First-principles data

## PdNi (space group R-3m)
r2SCAN meta-GGA results
volume: 13.1 Å³/atom

## EuYRu4Al6 (space group No. 191)
PET-OMat-S (machine-learned potential) results
volume: 17.6 Å³/atom

## AuCu2 (space group No. 164), [0001] axis strained uniaxially by -1%
revPBE results
volume: 14.7 Å³/atom

## Zr4WSi5 (space group No. 166), at 2 GPa
GGA-PBEsol results
volume: 18.0 Å³/atom

## ScNbH2 (space group No. 47), [100] axis strained uniaxially by +0.8%
GGA-PBEsol results
volume: 11.3 Å³/atom

## KLaHf2O6 (space group No. 121), [001] axis strained uniaxially by +3%
r2SCAN+D3(BJ) results
volume: 13.7 Å³/atom

## bismuth triselenide (space group No. 15)
GFN1-xTB (tight binding) results
volume: 24.5 Å³/atom
expt.: Bi2Se3 (R-3m): volume = 28.38 Å³/atom (diffraction)

## NbMoS2Se2 (space group No. 6)
GFN1-xTB (tight binding) results
volume: 17.1 Å³/atom

## Sb2S3 (space group R-3m)
SevenNet-0+D3(BJ) (machine-learned potential) results
volume: 23.6 Å³/atom
expt.: Sb2S3 (Pnma): volume = 24.37 Å³/atom (diffraction)

## titania (space group No. 180)
GFN1-xTB (tight binding) results
volume: 17.0 Å³/atom
expt.: TiO2 (P42/mnm): volume = 10.41 Å³/atom (diffraction)

## MgSc2ZrO6 (space group P21/c)
MACE-MPA-0 (machine-learned potential) results
volume: 11.4 Å³/atom

## CeLaH4 (space group No. 166)
PET-OMat-S (machine-learned potential) results
volume: 14.3 Å³/atom

## B2 CoFe (space group No. 221)
EAM (force field) results
volume: 11.4 Å³/atom
expt.: volume = 11.66 Å³/atom (diffraction)

## ordered Ga0.625Al0.375N (space group No. 8), Cm-ordered, unlike-pair fraction 50%
PET-MAD-S 1.6 (machine-learned potential) results
volume: 11.0 Å³/atom

## PbZnSe2 (space group P3m1), at 4 GPa
GGA-PBE results
volume: 27.9 Å³/atom

## ordered Sn0.2Si0.8C (space group No. 160), (0001) in-plane biaxial strain of +3%
GGA-PBE results
volume: 12.2 Å³/atom

## ordered InP0.8As0.2 (space group No. 82), at 6 GPa
PET-OMAD-S+D3(BJ) (machine-learned potential) results
volume: 23.4 Å³/atom

## SnGe (space group I-4m2)
PET-OMAD-S (machine-learned potential) results
volume: 22.5 Å³/atom

## Rb2OsBr6 (space group No. 225)
GGA-PBEsol results
volume: 30.6 Å³/atom

## ZrNb3Mo2N6 (space group No. 156), (0001) in-plane biaxial strain of +1.2%
PET-OMAD-S (machine-learned potential) results
volume: 10.8 Å³/atom

## TiReS4 (space group No. 187), at 6 GPa
rev-vdW-DF2 results
volume: 16.6 Å³/atom

## WC-type tungsten mononitride
rSCAN results
volume: 10.1 Å³/atom
expt.: volume = 10.23 Å³/atom (diffraction)

## B2 LaHg
PBEsol+SOC results
volume: 28.1 Å³/atom
expt.: volume = 28.85 Å³/atom (diffraction)

## cubic perovskite potassium manganese trifluoride (space group No. 221), (001) in-plane biaxial strain of +1%
PET-OMat-S (machine-learned potential) results
volume: 15.7 Å³/atom
expt.: unstrained KMnF3 (Pm-3m): volume = 14.65 Å³/atom (293 K, diffraction)

## InAlO3 (space group No. 9), [010] axis strained uniaxially by -1.5%
PET-MAD-S 1.6+D3(BJ) (machine-learned potential) results
volume: 14.7 Å³/atom

## NbSiAs (space group No. 129)
BLYP results
volume: 17.3 Å³/atom
expt.: volume = 16.04 Å³/atom (diffraction)

## Ti5CN4 (space group No. 87), (001) in-plane biaxial strain of -0.8%
GGA-PBEsol results
volume: 9.3 Å³/atom

## GeSi2N4 (space group No. 160), at 10 GPa
CHGNet 0.3.0 (machine-learned potential) results
volume: 8.7 Å³/atom

## PdAuSn4Sb4 (space group C222), +2.4% uniaxial strain along [010]
GGA-PBE results
volume: 26.8 Å³/atom

## spinel Ni3O4, (001) in-plane biaxial strain of +2%
r2SCAN meta-GGA results
volume: 9.4 Å³/atom

## Ca2H2ClBr (space group P4mm)
r2SCAN+D3(BJ) results
volume: 17.7 Å³/atom

## Ba2Ag2PBi (space group No. 187), (11-20) in-plane biaxial strain of -1.5%
PET-MAD-S 1.6 (machine-learned potential) results
volume: 29.2 Å³/atom